Simulation summary

According to r²SCAN+rVV10, SrSn3Te4 (Pm) has a modulus of rigidity of 15 GPa and a Young's modulus (Y) of 37 GPa.
According to r2SCAN, AuInS2 (P63/mmc) has a net magnetization of 0.00 μB/atom.
According to r2SCAN, Ca2PbSi3O9 (P-1, #2) has a volume per atom of 13.1 Å³/atom. As measured, Ca2PbSi3O9 (P-1) has a volume of 13.24 Å³/atom (diffraction).
At the r²SCAN+U level, Cu3(PO4)2 (P-1) shows a maximum local magnetic moment of 0.75 Bohr magnetons, a magnetisation μ0M of 0.00 T and an E(lowest non-FM order) − E(FM) of -9 meV per magnetic atom. Experimentally, it has an ordered moment of 0.68 μB (for Cu).
At the r²SCAN+rVV10 level, NaZn4Sb3 (P63/mmc) shows a net magnetization of 0.00 μB/atom.
According to LDA, intermetallic YFe2Al10 (Cmcm, #63) has a bulk modulus of 120 GPa.
At the r2SCAN level, NiSO4 (Cmcm) shows an offset of the first spectral maximum above the first inflection of 1.7 eV.
According to r²SCAN+U, the aluminum tungsten oxide AlW3O8 (P-1, #2) has a bulk modulus of 224 GPa.
According to r2SCAN, Pm2Se3 (Pnma) (remark: 4f moments left out) has a net magnetization of 0.00 μB/atom.
According to r2SCAN, the strontium zinc nitride SrZn2N2 (P-3m1, #164) has a net magnetization of 0.00 μB/atom.
According to r²SCAN+U, the copper zinc tungsten oxide Cu3ZnW4O16 (P1, #1) has a maximum local magnetic moment of 0.74 Bohr magnetons, a magnetisation μ0M of 0.00 T and an E(lowest non-FM order) − E(FM) of -6 meV per magnetic atom.
According to r2SCAN, intermetallic HfNb2Mo (Fm-3m, #225) has a crystal density of 10.60 g/cm3, a decomposition energy ΔEd (compound minus competing phases) of 132 meV per atom, a cohesive energy Ec of 6.16 eV/atom and a DOS at EF of 1.43 per eV per atom.
According to r2SCAN, the thallium gallium telluride TlGaTe2 (I4/mcm, #140) has a crystal density of 6.92 g/cm3, a decomposition energy ΔEd (compound minus competing phases) of -68 meV per atom and a cohesive energy Ec of 2.82 eV/atom.
According to r2SCAN, Mg3Se2S (P-3m1) (temperature: 300) has a lattice thermal conductivity along [001] at 300 K obtained by solving the BTE with r2SCAN force constants of 4.66 W/(m·K).
According to r2SCAN, NaLiSi2O5·2H2O (C2/c) has a modulus of rigidity of 39 GPa and a Young's modulus (Y) of 95 GPa.
According to HSE06, SrZn2P2 (P-3m1) has a volume per atom of 20.7 Å³/atom.
At the Boltzmann equation in r²SCAN, with Te's mass set to 19 level, the strontium lanthanum telluride SrLa2Te4 (I-42d, #122) (temperature: 300, mass of: Te, mass: 19.0) shows a relative coherence contribution to the lattice thermal conductivity at 300 K (BTE, r2SCAN, one element's mass changed) of 11.53 %, a r2SCAN BTE 4ph share of heat-carrying phonon scattering at T = 300 K with mass substitution on one element of 7.4 %, a phonon mean free path at 50% cumulative lattice thermal conductivity at 300 K (BTE, r2SCAN, one element's mass changed) of 31.1 nm, a κL along a at 300 K (BTE, r2SCAN, one element's mass modified) of 1.43 W/(m·K), a b-direction κph at 300 K from the Peierls–Boltzmann equation at the r²SCAN level, with one element assigned a different atomic mass of 1.43 W/(m·K) and a phonon thermal conductivity in the c direction at 300 K from the BTE with r2SCAN force constants and one element assigned a different mass of 1.36 W/(m·K).
According to PBEsol, intermetallic Na5Ca2(10-17) (R-3m, #166) has a work function φ of 2.91 eV.
At the r2SCAN level, Cs2SiSe4(010) (C2/m, #12) shows a surface energy of 0.14 J/m^2.
According to r2SCAN, ordered Mg0.75Hg0.25Te(310) (P-43m, #215) has a surface energy of 0.43 J/m^2.
According to r2SCAN, intermetallic BaAgGa6 (P4/mmm, #123) has a r2SCAN Fermi-surface spread of the superconducting gap Δk, including any spin-orbit correction of 37 %, a clean-limit London penetration depth (r2SCAN, with any spin-orbit correction) of 51 nm, a clean-limit coherence length (r2SCAN, with any SOC correction) of 546 nm, a λep⟨(ħω)²⟩ in r²SCAN, including any correction for spin–orbit coupling of 106 meV² and an ω_log (r2SCAN, with any SOC correction) of 10.3 meV.
At the r2SCAN level, CuAu-ordered Ga0.5Al0.5N shows an ε∞ (r2SCAN) of 4.80. As measured, Ga0.5Al0.5N (alloy, P63mc) has an electronic permittivity of 4.4 (film, in the basal plane, infrared ellipsometry).
According to PBE0, of the electrons alone, at long wavelengths, SrHfGeO5 (C2/c, #15) has a birefringence Δn of 0.056 and a refractive index (RI) of 1.822.
According to HSE06, the silver zinc gallium sulfide AgZnGaS3 (Cm, #8) has a minimum direct CB1–CB2 splitting near the CBM (HSE06, up to 5 eV) of 1.63 eV.
At the r²SCAN+U, with HSE06's ε∞ level, MgNi9O10 (P-1) shows a highest phonon frequency at Γ with the non-analytical term correction of 607 cm^-1 and a static birefringence of 0.11.
According to phonons alone in r²SCAN, at 300 K, the vanadium sulfide V3S (I-42m, #121) has an electron λ_mfp (300 K, r2SCAN, any SOC correction applied) of 1.3 nm and a phonon-limited electrical resistivity at 300 K of 185.84 μΩ-cm.
According to r2SCAN, intermetallic HfNiAu (P-6m2, #187) has a volume per atom of 16.5 Å³/atom.
According to r²SCAN, intrinsic part, bands filled at 300 K, the strontium germanide SrGe2 (P-3m1, #164) has a σSH (r2SCAN, spin ∥ spin current) of 13 ħ/e S/cm and an intrinsic spin Hall conductivity calculated with r²SCAN of 35 ħ/e S/cm.
At the r2SCAN level, the manganese palladium oxide MnPdO4 (P2/m, #10) shows a formation enthalpy of -1.20 eV/atom.
According to r²SCAN+rVV10, Cu2CdGeTe2Se2 (Fmm2, #42) has a net magnetization of 0.00 μB/atom.
According to derived from AMSET without the carriers' screening of phonons (r²SCAN's bands fitted to HSE06's, with spin-orbit coupling), and from the phonons' Boltzmann equation (r²SCAN), ZnGaAsS (R3m) has a ZT_max (n-type, T = 900 K, κph scaled from 300 K) of 0.126.
According to the Bethe-Salpeter equation for an X-ray absorption spectrum (on r²SCAN's bands), Na5Tm4Si4O16F (I-4, #82) (remark: at one of O's 4 sites) has a Bethe–Salpeter O 1s photoabsorption cross section at the lowest-energy peak of 1.80 Mb.